Formula  Symmetry  Method  Remark  Mean atomic volume [Å³ per atom]  expt.
W7Ag  Cmmm  DFT (PBEsol)  -  15.8  -
LiYbPb  No. 187  r²SCAN+rVV10  -  24.2  volume = 25.42 Å³/atom (293 K, diffraction)
ZrCl<sub>2</sub>I<sub>2</sub>  No. 15  HSE06+D3  -  37.1  -
Nb<sub>2</sub>Co<sub>3</sub>Ir<sub>3</sub>  No. 69  DFT (r2SCAN)  -  13.4  -
AuGaSe<sub>2</sub>  No. 121  PET-OMAD-S (machine-learned potential)  -  25.6  -
CaLa<sub>2</sub>Pt<sub>2</sub>  No. 127  DFT (r2SCAN)  -  26.5  -
SrIrZn<sub>2</sub>  No. 194  SevenNet-l3i5 (machine-learned potential)  -  21.7  -
CdGaAsS  R3m  hybrid DFT (HSE06)  -  24.1  -
VTi3C3N  R3m  DFT (r2SCAN)  -  9.6  -
TiNb5C2As2  Amm2  PET-MAD-S 1.6 (machine-learned potential)  -  14.6  -
NaZnAsO<sub>4</sub>  No. 82  SevenNet-l3i5 (machine-learned potential)  -  15.2  -
SrGa<sub>2</sub>O<sub>4</sub>  No. 227  r²SCAN+D3(BJ)-ATM  -  12.5  SrGa2O4 (P21/c): volume = 14.42 Å³/atom (diffraction)
ScPt3Ga3  R-3  MACE-MPA-0 (machine-learned potential)  -  16.9  -
In6Al3GaP10  C2  DFT (r2SCAN)  -  23.5  -
Hf<sub>5</sub>ScMn<sub>2</sub>Ru<sub>4</sub>  No. 139  DFT (PBEsol)  -  15.9  -
ScLuS3  Pnma  DFT (PBEsol)  -  20.6  -
In2Ga2NAs3  Pmm2  DFT (r2SCAN)  -  22.0  -
BaSrCrNbO6  F-43m  LDA+U  not the ground state  12.3  -
Hf<sub>4</sub>NbMoN<sub>6</sub>  No. 38  hybrid DFT (HSE06)  -  11.1  -
YbPd3  Pm-3m  DFT (PBEsol)  -  16.5  volume = 16.41 Å³/atom (diffraction)
Hf<sub>3</sub>ZrNi<sub>4</sub>Ga<sub>2</sub>Bi<sub>2</sub>  No. 5  SG4  -  18.0  -
In2Ga2N3As  P3m1  DFT (r2SCAN)  -  16.1  -
Ba<sub>2</sub>ZnSb<sub>2</sub>  No. 36  hybrid DFT (HSE06)  -  36.6  Ba2ZnSb2 (Ibam): volume = 35.37 Å³/atom (200 K, diffraction)
SmN  No. 225  MACE-MPA-0 (machine-learned potential)  -  16.3  volume = 15.89 Å³/atom (diffraction)